Benchmark for C8H22I6N2Pb (P21/c)

Volume: measured: 14.68 Å³/atom (173 K, diffraction) | calculated: r2SCAN+rVV10 14.45 Å³/atom